Simulation summary

With GGA-PBEsol, we obtain for trigonal intermetallic RhPtNiAl<sub>3</sub> (space group P3m1, No. 156) (-3% biaxial strain in the (0001) plane) a ρλ along the c-axis of 8.336 10⁻¹⁶ Ω m², an energy relative to the unstrained structure of 28.81 meV atom⁻¹ and an average in-plane stress (tensile positive) of -11.80 GPa.
When unstrained Ba (Im-3m) is measured, the band gap is 0 eV (a metal, no gap). Calculations on body-centered cubic Ba (-3% biaxial strain in the (001) plane) with HSE yield a calculated band gap of 0.00 eV.
With HSE, we obtain for rhombohedral magnesium aluminum oxide (MgAl<sub>2</sub>O<sub>4</sub>) (space group R3m, No. 160) (remark: doubtful: it includes the strain energy of another functional's geometry) a relative energy E<sub>rel</sub> (reference: Fd-3m structure) of 51.47 meV atom⁻¹.
Calculations on Al3P2Sb (space group I-4m2) (-2% biaxial strain in the (001) plane) with DFT-LDA yield a volume of 22.1 A^3/atom.